Computed values

ordered NbAs0.5P0.5 (Imm2, No. 44) by DFT-PBE → a 3.385 Å, b-axis lattice constant 3.433 Å, unit-cell edge length c 11.60 Å, crystal density 7.186 g/cm³, mean nearest-neighbour (NN) spacing 2.567 Å, shortest nearest-neighbor distance 2.540 Å
Ta3Ge4Si2 (C2) by DFT-PBEsol → a 4.881 Å, b-axis lattice constant 8.472 Å, unit-cell edge length c 6.681 Å, crystal density 10.69 g/cm³, mean nearest-neighbour (NN) spacing 2.614 Å, angle between the a and c axes of the conventional cell 90.08 °
monoclinic silver(I) telluride by DFT-PBEsol → a 7.840 Å, b-axis lattice constant 4.403 Å, unit-cell edge length c 8.995 Å, crystal density 8.708 g/cm³, mean nearest-neighbour (NN) spacing 2.823 Å, angle between the a and c axes of the conventional cell 122.5 ° [measured: a = 8.162, b = 4.467, c = 8.973 Å (monoclinic beta phase, P21/c setting, on the paper's own axes), density = 8.5 g/cm³ (hessite)]
SnSi4Ge5 (Imm2) by DFT-PBEsol → a 4.002 Å, b-axis lattice constant 4.014 Å, unit-cell edge length c 28.31 Å
α-silver gallium oxide (R-3m, No. 166), S on the O site, on 1 of 14 sublattice sites by DFT-r2SCAN → a 3.026 Å, unit-cell edge length c 18.96 Å, doped-site bond distance d_avg, averaged over the 4 nearest neighbours 2.285 Å, atomic volume change ΔΩ/Ω0 4.165 %
LiMnAs (P4/nmm, No. 129), Zn on the Li site, on 1 of 8 sublattice sites by DFT-PBEsol → a 4.065 Å, unit-cell edge length c 5.995 Å, doped-site bond distance d_avg, averaged over the 10 nearest neighbours 2.774 Å, atomic volume change ΔΩ/Ω0 -0.556 %
Hf11AlN16 (P-4m2, No. 115) by DFT-PBEsol → a 6.315 Å, unit-cell edge length c 8.944 Å
Sc2InN3 (Immm, No. 71), Hf on the Sc site, on 1 of 10 sublattice sites by DFT-PBEsol → a 3.216 Å, b-axis lattice constant 4.540 Å, unit-cell edge length c 9.610 Å, doped-site bond distance d_avg, averaged over the 6 nearest neighbours 2.214 Å, atomic volume change ΔΩ/Ω0 0.199 %
MgSnSb2 (R3m, No. 160) by DFT-r2SCAN → a 4.637 Å, unit-cell edge length c 22.43 Å
ordered Sn0.2Si0.1Ge0.7 (Cm, No. 8) by DFT-r2SCAN → a 13.67 Å, b-axis lattice constant 4.119 Å, unit-cell edge length c 10.10 Å
alpha-sodium iridate, Al on the Ir site, doped with 16.7% aluminum by DFT-PBEsol → a 5.412 Å, b-axis lattice constant 9.358 Å, unit-cell edge length c 5.586 Å, doped-site bond distance d_avg, averaged over the 6 nearest neighbours 1.969 Å, atomic volume change ΔΩ/Ω0 -1.663 %
Zr3CN (R-3, No. 148) by DFT-r2SCAN → a 5.697 Å, unit-cell edge length c 15.97 Å
Ge3Si (P3m1), P substituting for Si (site 2 of 2), 12.5% P by DFT-r2SCAN → a 3.968 Å, unit-cell edge length c 12.94 Å, doped-site bond distance d_avg, averaged over the 4 nearest neighbours 2.427 Å, atomic volume change ΔΩ/Ω0 0.233 %
RuNiSi2 (Pmn2_1, No. 31), Al on the Si site (site 2 of 2), doped with 12.5% aluminum by DFT-r2SCAN → a 3.029 Å, b-axis lattice constant 5.488 Å, unit-cell edge length c 6.197 Å, doped-site bond distance d_avg, averaged over the 8 nearest neighbours 2.506 Å, atomic volume change ΔΩ/Ω0 0.952 %
Sc5InN6 (C2/m, No. 12) by DFT-PBEsol → a 10.54 Å, b-axis lattice constant 3.192 Å, unit-cell edge length c 9.017 Å, crystal density 5.130 g/cm³, mean nearest-neighbour (NN) spacing 2.218 Å, angle between the a and c axes of the conventional cell 115.3 °
LaPt3Si (Pm, No. 6) by DFT-r2SCAN → a 4.135 Å, b-axis lattice constant 4.135 Å, unit-cell edge length c 5.476 Å
FeCoSeTe (Pmm2) by rev-vdW-DF2 → a 3.715 Å, b-axis lattice constant 3.723 Å, unit-cell edge length c 5.656 Å, crystal density 6.822 g/cm³, mean nearest-neighbour (NN) spacing 2.334 Å, average layer-to-layer distance 5.656 Å
Li2PdAl (F-43m, No. 216) by DFT-PBE → a 6.102 Å [measured: a = 6.033 Å (diffraction)]
MgAg (R-3m, No. 166) by DFT (LDA) → a 2.982 Å, unit-cell edge length c 13.54 Å, crystal density 6.315 g/cm³, mean nearest-neighbour (NN) spacing 2.839 Å, shortest nearest-neighbor distance 2.839 Å [measured: MgAg (Pm-3m): density = 6.042 g/cm³ (single crystal, 298 K)]
Zn3Pb5O8 (P4mm, No. 99) by PBE+D3(BJ) → a 4.009 Å, unit-cell edge length c 18.17 Å
ordered PbS0.5Se0.5 (P4/mmm, No. 123) by DFT-PBEsol → a 4.249 Å, unit-cell edge length c 6.004 Å, crystal density 8.050 g/cm³, mean nearest-neighbour (NN) spacing 3.002 Å, shortest nearest-neighbor distance 3.002 Å
ordered Ga0.5In0.5P (C2/m, No. 12), Te on the P site, on 1 of 18 sublattice sites by DFT-PBE → a 6.622 Å, b-axis lattice constant 3.794 Å, unit-cell edge length c 6.635 Å, doped-site bond distance d_avg, averaged over the 6 nearest neighbours 2.892 Å, atomic volume change ΔΩ/Ω0 2.352 %
BaIn2Al2 (Imm2, No. 44), Si on the Al site (4-fold site), doped with 10% silicon by DFT-PBEsol → a 4.757 Å, b-axis lattice constant 4.759 Å, unit-cell edge length c 11.44 Å, doped-site bond distance d_avg, averaged over the 4 nearest neighbours 2.746 Å, atomic volume change ΔΩ/Ω0 -0.392 %
chalcopyrite cadmium tin arsenide by DFT-PBEsol → a 6.111 Å, unit-cell edge length c 12.01 Å [measured: a = 6.089, c = 11.925 Å (chalcopyrite, 298 K)]